Computed values

| formula | space group | method | remark | result | measured |
|---|---|---|---|---|---|
| tetragonal CoSn₂ | I4/mcm, no. 140 | r²SCAN | - | volume 18.1 Å³ per atom | volume 18.42 Å³/atom (diffraction) |
| CaPd5Ge2 | Immm | r²SCAN | - | magnetic moment 0.00 μB per atom | - |
| AgInTe2 | P-4m2 | r²SCAN+rVV10 | - | volume 33.5 Å³ per atom | AgInTe2 (I-42d): volume 33.02 Å³/atom (diffraction) |
| tetragonal TmNbSi | P4/nmm, no. 129 | r²SCAN | - | formation energy -0.72 eV per atom | - |
| stannite CuZn₂InSe₄ | - | HSE06+D3 | - | volume 22.9 Å³ per atom | - |
| natisite-type Li₂TiSiO₅ | - | r²SCAN | - | shear modulus 69 GPa; Young's modulus 171 GPa | - |
| rhombohedral Pu₂PCl₂ | R3̄m, no. 166 | r²SCAN+rVV10 | - | magnetic moment 0.00 μB per atom | - |
| tetragonal Pd₃Au₅ | P4̄m2, no. 115 | r²SCAN | - | magnetic moment 0.00 μB per atom | - |
| monoclinic LaY₇O₁₂ | C2/c, no. 15 | HSE | - | electronic permittivity 3.59; lowest optical vibration at Γ 76 cm⁻¹; highest vibration at Γ, with the longitudinal shift 620 cm⁻¹ | - |
| tetragonal TmTaGe | P4/nmm, no. 129 | r²SCAN | 4f moments left out | magnetic moment 0.21 μB per atom | - |
| Pt4AlGe3 | Pm | r²SCAN | - | mean energy of a set of vacancies 1.06 eV | - |
| ThPt2Al2 | P4/nmm | r²SCAN | - | formation energy -1.20 eV per atom | - |